{"formula": "PtSe", "sg": "R3m", "xc": "HISS", "average volume per atom [Å^3/atom]": 19}
{"formula": "Mo2CrMn3", "sg": "R-3m", "case": "-0.5% biaxial strain parallel to (0001)", "xc": "PBEsol", "average volume per atom [Å^3/atom]": 12}
{"formula": "MoIr", "sg": "Cmmm", "xc": "PBEsol", "average volume per atom [Å^3/atom]": 15, "experiment": "MoIr (Pmma): volume 14.64 Å³/atom (diffraction)"}
{"formula": "B20 RuSi", "case": "-1.5% axial strain in the [001] direction", "xc": "PBEsol", "average volume per atom [Å^3/atom]": 13}
{"formula": "MgBe5S2Te4", "sg": "P3m1", "xc": "MACE-MPA-0 (machine-learned potential)", "average volume per atom [Å^3/atom]": 22}
{"formula": "Ag5Pd", "sg": "P-62m", "xc": "HSE06", "average volume per atom [Å^3/atom]": 17}
{"formula": "LiSrP", "sg": "P-6m2", "case": "-2.4% biaxial strain parallel to (11-20)", "xc": "PBEsol", "average volume per atom [Å^3/atom]": 21}
{"formula": "NaSbTe2", "sg": "P4mm", "xc": "B3LYP", "average volume per atom [Å^3/atom]": 35}
{"formula": "CaAuGaAl2", "sg": "I4mm", "xc": "MS2", "average volume per atom [Å^3/atom]": 20}
{"formula": "ordered Hf0.5Zr0.5S2", "sg": "P-3m1", "case": "+1.5% biaxial strain parallel to (0001)", "xc": "rev-vdW-DF2", "average volume per atom [Å^3/atom]": 23}
{"formula": "Cs2CdS2", "sg": "Ibam", "xc": "SCAN+rVV10", "average volume per atom [Å^3/atom]": 34}
{"formula": "BaRh2B2", "sg": "I4/mmm", "xc": "PBEsol", "average volume per atom [Å^3/atom]": 17, "experiment": "volume 17.24 Å³/atom (diffraction)"}
{"formula": "tau-MnAl", "sg": "P4/mmm", "case": "-1.6% biaxial strain parallel to (110)", "xc": "r2SCAN", "average volume per atom [Å^3/atom]": 13}
{"formula": "KGaGeS4", "sg": "I-4", "xc": "PET-OMAD-S+D3(BJ) (machine-learned potential)", "average volume per atom [Å^3/atom]": 24}
{"formula": "L21 ScAg2In", "xc": "SCAN", "average volume per atom [Å^3/atom]": 19, "experiment": "volume 18.97 Å³/atom (diffraction)"}
{"formula": "RuAuF6", "sg": "R-3", "xc": "r²SCAN+rVV10", "remark": "not the ground state", "average volume per atom [Å^3/atom]": 14}